{"formula": "TiMo2Ru", "sg": "I4/mmm", "xc": "GAM", "energy of formation [eV per atom]": -0.19}
{"formula": "KTlCu4Nb2S8", "sg": "Pm", "xc": "SCAN+rVV10", "remark": "doubtful: it includes the strain energy of another functional's geometry", "energy of formation [eV per atom]": -0.87}
{"formula": "Cu4Ag4Ge", "sg": "I4/mmm", "xc": "r2SCAN-L", "remark": "doubtful: it includes the strain energy of another functional's geometry", "energy of formation [eV per atom]": 0.15}
{"formula": "GaSc2In3N6", "sg": "P3m1", "xc": "LDA", "remark": "doubtful: it includes the strain energy of another functional's geometry", "energy of formation [eV per atom]": -0.79}
{"formula": "YSb", "sg": "P63/mmc", "xc": "TM", "energy of formation [eV per atom]": -1.09, "lab value": "YSb (Fm-3m): formation enthalpy -249.3 kJ/mol, or -1.292 eV/atom (powder, high-temperature direct synthesis calorimetry)"}
{"formula": "Cu3AlS4", "sg": "I-42m", "xc": "r2SCAN", "energy of formation [eV per atom]": -0.65}
{"formula": "Ta3Cr", "sg": "P4/mmm", "xc": "RPA@r2SCAN", "energy of formation [eV per atom]": 0.03}
{"formula": "InAlB2N4", "sg": "Pm", "xc": "PET-MAD-S 1.6 (machine-learned potential)", "energy of formation [eV per atom]": -0.71}
{"formula": "Sn5S2SeTe2", "sg": "C2/m", "xc": "r2SCAN+rVV10", "remark": "doubtful: it includes the strain energy of another functional's geometry", "energy of formation [eV per atom]": -0.37}
{"formula": "AuCd-type MoIr", "xc": "PET-OMAD-S (machine-learned potential)", "energy of formation [eV per atom]": -0.33}
{"formula": "MgHfIrAl", "sg": "F-43m", "xc": "PBEsol", "energy of formation [eV per atom]": -0.61}
{"formula": "HfTaV4", "sg": "F-43m", "xc": "HSE06", "energy of formation [eV per atom]": -0.01}
{"formula": "YAg2In4", "sg": "P4/mmm", "xc": "r2SCAN", "energy of formation [eV per atom]": -0.29}
{"formula": "BaAg2SnS2Se2", "sg": "C2", "xc": "PET-OMat-S+D3(BJ) (machine-learned potential)", "energy of formation [eV per atom]": -0.79}
{"formula": "RbKBr2", "sg": "Fm-3m", "xc": "HSE06", "energy of formation [eV per atom]": -1.87}
{"formula": "WHf2S2Se4", "sg": "C2", "xc": "LDA", "remark": "doubtful: it includes the strain energy of another functional's geometry", "energy of formation [eV per atom]": -1.04}